Simulation summary

When BeZn5Se2Te4 [P3m1] is calculated with GW (G0W0 from r²SCAN), the computed band gap is 2.0 eV.
We ran r²SCAN+D3(BJ) on beta-BiI [C2/m] and found that its computed band gap is 1.0 eV. Experiment gives it a band gap of 0.12 eV (at 316 K, by angle-resolved photoemission, on a single crystal).
When Au6InSn [P-6m2] is calculated with LAK, the computed band gap is 0.0 eV.
We ran DFT-r2SCAN on BaSrNiSbO6 [F-43m] ((001)-plane biaxial strain: +2%, cell clamped out of plane) and found that its computed band gap is 0.0 eV.
When C4H10N4S2 [P-1] (at 4 GPa) is calculated with rVV10, the computed band gap is 3.0 eV.
We ran DFT (LDA) on CsVBr6 [F-43m] (with the lattice vectors of CsVCl6) and found that its computed band gap is 0.0 eV.
When C3H9ClSi [P21/m] is calculated with optB88-vdW, the computed band gap is 5.8 eV.
We ran LDA+SOC on WS2 [P-6m2] (4.5 GPa) and found that its computed band gap is 0.9 eV. Measurements on WS2 (P-6m2) find an optical gap of 2.0 eV (film, 1 layer, photoluminescence).
When LiGaSnSe4 [I-4] is calculated with HSE03, the computed band gap is 2.3 eV.
We ran PBEsol+SOC on Ca2Zn5Al2 [P4/mmm] and found that its computed band gap is 0.0 eV.
When C7H5N [Pc] is calculated with r²SCAN+D3(BJ), the computed band gap is 3.7 eV.
We ran DFT-HSE06 on SrCdS2O8 [R-3] (with the lattice vectors of SrMgS2O8) and found that its computed band gap is 6.9 eV.
When Zr2NbReS8 [Imm2] (-1.5% uniaxial strain along [001]) is calculated with GFN1-xTB (tight binding), the computed band gap is 0.2 eV.
When C8H8OS2 [P-1] ((001)-plane biaxial strain: +1.5%, cell clamped out of plane) is calculated with HISS, the computed band gap is 3.0 eV.
When Ti2MoCo [Fm-3m] is calculated with OFR2, the computed band gap is 0.0 eV.
We ran DFT-PBEsol on ZrV2N [Cmmm] and found that its computed band gap is 0.0 eV.
We ran N12 on SC16 GaAs (ε_[111] = -3%, uniaxial) and found that its computed band gap is 0.0 eV. Experimentally, unstrained GaAs (zincblende, F-43m) has a band gap of 1.42 eV (300 K, spectroscopic ellipsometry).
When Ca3CuN2O [P4/mmm] (ε_[001] = +1%, uniaxial) is calculated with HSE12s, the computed band gap is 0.0 eV.
We ran rev-vdW-DF2 on Hf2ZrSe4Te2 [C2/m] and found that its computed band gap is 0.0 eV.
When Ti2NbN3 [Immm] ((010) in-plane biaxial strain of -1%) is calculated with DFT-PBEsol, the computed band gap is 0.0 eV.
We ran SCAN+rVV10 on Hf3Ti2Se7Te3 [P3m1] and found that its computed band gap is 0.0 eV.
When C6HF5O [Cc] is calculated with HSE06+D3(BJ), the computed band gap is 4.3 eV.
We ran r²SCAN+rVV10+SOC on AlGa3Sn4Te4 [Pm] and found that its computed band gap is 0.0 eV.
When C10H10Cl2HgN6O2 [P-1] (1.5 GPa) is calculated with HSE06+D3, the computed band gap is 3.5 eV.